{"formula": "ordered WS1.5Te0.5", "sg": "P3m1", "xc": "HSEsol", "theoretical largest gap near E_F [eV]": 0.220, "theoretical energy gap between occupied and unoccupied states [eV]": 0.220}
{"formula": "InGa4AlSb6", "sg": "Pm", "xc": "hybrid DFT (HSE06)", "theoretical largest gap near E_F [eV]": 0.733, "theoretical energy gap between occupied and unoccupied states [eV]": 0.733}
{"formula": "WCl4", "sg": "C2/m", "xc": "DFT-LDA", "theoretical largest gap near E_F [eV]": 0.744, "theoretical energy gap between occupied and unoccupied states [eV]": 0.123}
{"formula": "LaY3Sc4O12", "sg": "Pm", "case": "point defect Ti_Sc (site 1 of 2), on 1 of 8 sublattice sites", "xc": "hybrid DFT (HSE06)", "theoretical largest gap near E_F [eV]": 3.068, "theoretical energy gap between occupied and unoccupied states [eV]": 2.529, "total magnetization of the cell [μB]": 1, "highest spin magnetic moment among all atomic sites [μB]": 0.731}
{"formula": "In2S2Te", "sg": "I4_1md", "case": "point defect Cl_S, on 1 of 12 sublattice sites", "xc": "hybrid DFT (HSE06)", "theoretical largest gap near E_F [eV]": 1.584, "theoretical energy gap between occupied and unoccupied states [eV]": 0.000}
{"formula": "NbSeBr3", "sg": "P2/c", "case": "point defect V_Br^0 (site 3 of 3), 40-atom simulation cell", "xc": "HSE06+SOC", "remark": "doubtful", "theoretical largest gap near E_F [eV]": 1.378}
{"formula": "In5Al2NP6", "sg": "Cm", "case": "point defect Cd_In (site 1 of 5), 6.67% Cd substitution", "xc": "DFT-LDA", "theoretical largest gap near E_F [eV]": 0.377, "theoretical energy gap between occupied and unoccupied states [eV]": 0.000}
{"formula": "ZnAlNO", "sg": "Pmc2_1", "case": "point defect As_O, on 1 of 8 sublattice sites", "xc": "hybrid DFT (HSE06)", "remark": "doubtful", "theoretical largest gap near E_F [eV]": 0.941}
{"formula": "LuScS2Br2", "case": "freestanding sheet", "xc": "HISS", "theoretical largest gap near E_F [eV]": 3.917, "theoretical energy gap between occupied and unoccupied states [eV]": 3.917}
{"formula": "ordered Hg0.5Zn0.5S", "sg": "I-42d", "case": "point defect Ga_Zn, on 1 of 8 sublattice sites", "xc": "hybrid DFT (HSE06)", "theoretical largest gap near E_F [eV]": 1.475, "theoretical energy gap between occupied and unoccupied states [eV]": 0.000}
{"formula": "ordered Si3.5Ge2.5C", "sg": "C2", "case": "point defect Ga_Si (site 4 of 4), on 1 of 21 sublattice sites", "xc": "hybrid DFT (HSE06)", "theoretical largest gap near E_F [eV]": 0.754, "theoretical energy gap between occupied and unoccupied states [eV]": 0.000}
{"formula": "CuSO3", "sg": "C2/m", "case": "point defect Cu_i^0, 30-atom simulation cell", "xc": "HSE03", "remark": "doubtful: the run may have ended in a false, metastable or unconverged electronic or spin state", "theoretical largest gap near E_F [eV]": 1.613, "theoretical energy gap between occupied and unoccupied states [eV]": 0.000, "total magnetization of the cell [μB]": 0.001, "highest spin magnetic moment among all atomic sites [μB]": 0.649}
{"formula": "NaAuPbTe2", "sg": "P-1", "case": "neutral Pb interstitial, 30-atom cell", "xc": "DFT (r2SCAN)", "theoretical largest gap near E_F [eV]": 0.567, "theoretical energy gap between occupied and unoccupied states [eV]": 0.567}
{"formula": "NpO2", "sg": "Fm-3m", "case": "point defect Ta_Np, on 1 of 8 sublattice sites", "xc": "B3PW91", "remark": "doubtful", "theoretical largest gap near E_F [eV]": 1.683, "theoretical energy gap between occupied and unoccupied states [eV]": 0.000, "expt.": "NpO2 (Fm-3m): optical gap 2.85 eV (give or take 0.1, at room temperature, by optical absorption, on an epitaxial film)"}
{"formula": "Ag3NbS4", "sg": "P-43m", "case": "point defect Zn_Ag, on 1 of 12 sublattice sites", "xc": "hybrid DFT (HSE06)", "theoretical largest gap near E_F [eV]": 1.331, "theoretical energy gap between occupied and unoccupied states [eV]": 0.857, "total magnetization of the cell [μB]": 1, "highest spin magnetic moment among all atomic sites [μB]": 0.290}
{"formula": "Cu2MnSiS4", "sg": "Pmn2_1", "case": "point defect Te_S (site 2 of 3), on 1 of 16 sublattice sites", "xc": "DFT (r2SCAN)", "theoretical largest gap near E_F [eV]": 1.144, "theoretical energy gap between occupied and unoccupied states [eV]": 1.144}